According to hybrid DFT (HSE06), BiY2O4I (P4/mmm) has a calculated band gap Eg of 2.27 eV.
At the hybrid DFT (HSE06) level, SnLi6Ge2O9 (Cmc21) shows a calculated band gap Eg of 4.84 eV.
According to hybrid DFT (HSE06), CuLaSe2 (P3m1) has a calculated band gap Eg of 2.18 eV.
According to hybrid DFT (HSE06), LiSbO3 (Fddd) has a calculated band gap Eg of 4.64 eV.
At the HSE06+D3 level, TiZrZn2N4 (Pm) shows a calculated band gap Eg of 2.59 eV.
Experimentally, In2Ba2O5 (Ima2) has an optical gap of 2.94 eV (at an unstated temperature, by diffuse reflectance spectroscopy, on a polycrystal). At the r2SCANh level, orthorhombic In2Ba2O5 shows a calculated band gap Eg of 2.13 eV.
At the hybrid DFT (HSE06) level, Hg2GeS4 (I-4) shows a calculated band gap Eg of 2.01 eV.
According to hybrid DFT (HSE06), Sr2PBr (R-3m) has a calculated band gap Eg of 2.22 eV.
According to DFT (r2SCAN), tetragonal TaO5P has a calculated band gap Eg of 4.36 eV.
According to hybrid DFT (HSE06), InOF (Fddd) has a calculated band gap Eg of 3.52 eV.
At the DFT (r2SCAN) level, SnPtTa (F-43m) shows a calculated band gap Eg of 0.00 eV.
According to hybrid DFT (HSE06), CsNa2PO4 (Cmcm) has a calculated band gap Eg of 5.52 eV.
At the DFT (r2SCAN) level, HfPt2 (I4/mmm) shows a calculated band gap Eg of 0.00 eV.
Experiment gives ZnLaCsTe3 (Cmcm) a band gap of 2.12 eV (orthorhombic, approximate). At the r2SCAN+rVV10 level, ZnLaCsTe3 (Cmcm) shows a calculated band gap Eg of 1.93 eV.
At the DFT (r2SCAN) level, BaIr2Si2 (I4/mmm) shows a calculated band gap Eg of 0.00 eV.
Experimentally, Cu2Ag2O3 (I41/amd) has an optical gap of 2.2 eV (direct, RF sputtered film). According to hybrid DFT (HSE06), Cu2Ag2O3 (I41/amd) has a calculated band gap Eg of 2.27 eV.